[PBEsol+DMFT] tetragonal Br₂I₄NbRb₂ (space group I4/mmm, tetragonal): theoretical band gap = 0.00 eV
[TM] hexagonal CuNb₆P₂ (space group P6̄2m, hexagonal), in the unit cell of Zr₆CuP₂: theoretical band gap = 0.00 eV
[PBEsol+DMFT] CrAs2 (space group C2/m): theoretical band gap = 0.00 eV
[CAM-B3LYP] Y3CuSnSe7 (space group P63): theoretical band gap = 4.78 eV
[HISS+SOC] monoclinic C₆I₂N₄S₂ (space group P2₁/c, monoclinic), at 6 GPa: theoretical band gap = 0.80 eV
[HSE] monoclinic Au₄Ba₂BiCa₂Sb₃ (space group Cm, monoclinic): theoretical band gap = 0.00 eV
[PBE0@PBE] tetragonal AlInP₂ (space group P4̄m2, tetragonal), at 2 GPa: theoretical band gap = 2.86 eV; vs expt.: In0.5Al0.5P (zincblende random alloy, F-43m): smallest direct gap = 2.6 eV (film, low-temperature optical absorption)
[HSE12s] SrLa2Te2F4 (space group I4/mmm), +1% uniaxial strain along [001]: theoretical band gap = 1.31 eV